First-principles data

When InB5N6 (P-62m, #189) (at 6 gigapascals) is calculated with rev-vdW-DF2, the calculated min. direct gap is 1.735 eV. We ran PBEsol on SnHfO4 (P2_1/c, #14) and found that its calculated min. direct gap is 2.546 eV. When MoSSe (P-6m2, #187) (biaxially strained by +2% in the (0001) plane, cell otherwise fixed) is calculated with PBE0, the calculated min. direct gap is 1.698 eV. When β-bismuth monoiodide (C2/m, #12) (+4.5% isotropic strain within the (001) plane) is calculated with HSE06, the calculated min. direct gap is 0.767 eV. Experiment gives unstrained BiI (C2/m) a band gap of 0.09 eV (ARPES). We ran r²SCAN on ordered Cs0.5Na1.5S (C2/m, #12) (lattice fixed to that of CsAg3S2) and found that its calculated min. direct gap is 2.570 eV. We ran HSE06@PBE on wurtzite aluminum antimonide (under uniaxial strain of -0.75% in the [0001] direction) and found that its calculated min. direct gap is 1.530 eV. Measurements on unstrained AlSb (zincblende, F-43m) find a smallest direct gap of 2.22 eV. We ran HSE03 on BiTiBaNaO6 (F-43m, #216) (lattice fixed to that of NaBaZrBiO6) and found that its calculated min. direct gap is 1.301 eV. We ran r²SCAN on In2ScGaN4 (Cm, #8) and found that its calculated min. direct gap is 1.994 eV.